DFT results

At the DFT (r2SCAN) level, hexagonal Hf2ZrB6 [P6/mmm, hexagonal] shows a volume per atom of 10 Å^3/atom.
According to SevenNet-0 (machine-learned potential), cubic ZrSr6O8 [Fm-3m, cubic] has a volume per atom of 18 Å^3/atom.
At the r2SCAN+D3(BJ) level, monoclinic Bi2AsP5S12 [Pm, monoclinic] shows a volume per atom of 22 Å^3/atom.
According to PET-OMat-S (machine-learned potential), NiCuPb2 [P-3m1] has a volume per atom of 20 Å^3/atom.
According to r2SCAN+rVV10+SOC, tetragonal Zn4SSe2Te [I-42m, tetragonal] (-3% axial strain in the [001] direction) has a volume per atom of 23 Å^3/atom.
At the MS-PBEl level, rhombohedral Cd4ZnS2Se3 [R3m, rhombohedral] shows a volume per atom of 27 Å^3/atom.
According to optB88-vdW, hexagonal InP [P63/mmc, hexagonal] (at 2 GPa) has a volume per atom of 22 Å^3/atom. In the lab, InP (F-43m) at ambient pressure shows a volume of 25.41 Å³/atom (diffraction).
At the optPBE-vdW level, monoclinic GaAl2Cu6Mg3 [C2/m, monoclinic] shows a volume per atom of 15 Å^3/atom.
According to SevenNet-l3i5+D3(BJ) (machine-learned potential), KSnFI2 [P21/m] (-1.5% biaxial strain in the (001) plane) (remark: doubtful: it relaxed to a cell whose proportions differ from the given one's by over 8%) has a volume per atom of 32 Å^3/atom.
At the MACE-MPA-0 (machine-learned potential) level, trigonal Cr2HfSiC4 [P3m1, trigonal] shows a volume per atom of 12 Å^3/atom.
At the Stillinger-Weber (force field) level, CdZn3S3Te [P3m1] (+0.75% uniaxial strain along [1-100]) shows a volume per atom of 23 Å^3/atom.
According to DFT-PBEsol, orthorhombic Na2CsSbSe2S2 [Fmm2, orthorhombic] has a volume per atom of 30 Å^3/atom.